Within MS2, a neutral Ge-on-Mg antisite (site 1 of 2) in Mg2GeSiO6 in R3 (40-atom cell) is found to have a computed largest energy gap near the Fermi level of 2.765 eV and a computed highest occupied to lowest unoccupied eigenvalue gap of 2.765 eV.
Within PBEsol, C-site N in potassium platinum carbide (K2PtC2) in P-3m1, No. 164 (1/12 substitution) is found to have a computed largest energy gap near the Fermi level of 0.677 eV and a computed highest occupied to lowest unoccupied eigenvalue gap of 0.000 eV.
A sheet of NiGa2S4 was studied in r2SCAN, where its computed largest energy gap near the Fermi level equals 1.137 eV and its computed highest occupied to lowest unoccupied eigenvalue gap equals 1.137 eV.
B-site Si in γ-LiBO2 (1/8 substitution) was studied in PBEsol, where its computed largest energy gap near the Fermi level equals 6.285 eV and its computed highest occupied to lowest unoccupied eigenvalue gap equals 0.000 eV. Experiment gives undoped LiBO2 (P21/c) an optical gap of 7.56 eV (vacuum-UV transmission cutoff).
Within HSE06@PBE, a neutral O-site vacancy (site 1 of 4) in magnesium zinc oxide (Mg7ZnO8) in P2/m, No. 10 (supercell of 32 atoms) is found to have a computed largest energy gap near the Fermi level of 2.249 eV and a computed highest occupied to lowest unoccupied eigenvalue gap of 2.249 eV.
Mg3S2Se in R3 was studied in mBJ, where its computed largest energy gap near the Fermi level equals 4.610 eV and its computed highest occupied to lowest unoccupied eigenvalue gap equals 4.610 eV.
Within HSE06, a neutral S-on-Se antisite in a sheet of WSSe (supercell of 36 atoms) is found to have a computed largest energy gap near the Fermi level of 2.246 eV and a computed highest occupied to lowest unoccupied eigenvalue gap of 2.246 eV.
GeSi5N8 in Pm, No. 6 was studied in RPBE, where its computed largest energy gap near the Fermi level equals 3.997 eV and its computed highest occupied to lowest unoccupied eigenvalue gap equals 3.997 eV.